Within HSE06, hexagonal YGe (No. 194) (initially wurtzite) is found to have a theoretical electronic band gap of 0.0 eV. Measurements on YGe (Cmcm) find a band gap of 0 eV (metallic, no gap).
Within PBEsol, monoclinic Cs2Hg2S3 (No. 12) is found to have a volume of 31 A^3/atom.
Within r2SCAN-L, a sheet of Zr2S3Se is found to have an ionization energy of 6.3 eV.
orthorhombic TiZr2C2 (No. 71) was studied in r2SCAN+rVV10, where its near-Fermi-level density of states (DOS, window half-width ≈ 0.2 eV) equals 0.502 states/eV per atom.
orthorhombic Pb4AgAuO6 (No. 63) (at 20 GPa) was studied in r²SCAN, where its CBM effective mass equals 0.22 m_0.
Within SevenNet-0 (machine-learned potential), tetragonal Ti2Nb2WRu3 (No. 99) is found to have a bulk modulus B of 208 GPa.
Within rMS-RPBEl, FeCo2Al (P4/mmm) is found to have a theoretical electronic band gap of 0.0 eV.
hexagonal Hf3ZrIn2C2 (No. 187) was studied in BEEF-vdW (remark: doubtful: it includes the strain energy of another functional's geometry), where its E − E(P3m1 ordering) equals 0.091 meV/atom.
L12 TiPt3 (-0.5% uniaxial strain parallel to [001]) was studied in optB88-vdW, where its volume equals 15 A^3/atom. In experiments on unstrained TiPt3 (Pm-3m), the volume is 14.80 Å³/atom (diffraction).
Within HSE06, trigonal BaSn2Te3 (No. 164) (-1.2% uniaxial strain parallel to [0001]) is found to have a theoretical electronic band gap of 1.0 eV.
Within HSE06, Pt4In3Al (I4/mmm) is found to have a ΔEf of -0.7 eV/atom.
Within LDA, tetragonal BaCdAsF (No. 129) (+0.75% uniaxial strain parallel to [001]) is found to have a CBM effective mass of 0.23 m_0.
Within r2SCANh, AuInS2 (P42/m) (+1% biaxial strain in the (001) plane, other dimensions held) is found to have a theoretical lowest direct bandgap of 4.115 eV.
Within HSE06, tetragonal Cs2InH5 (No. 123) is found to have a theoretical electronic band gap of 2.5 eV.
hexagonal ScAgNiGa (No. 186) was studied in PBEsol, where its ΔEf equals -0.4 eV/atom.
Within HSE06, tetragonal MgTiN2 (No. 122) is found to have a theoretical lowest direct bandgap of 3.869 eV and a direction-averaged hole mass mh (harmonic mean) of 1.933 m_0.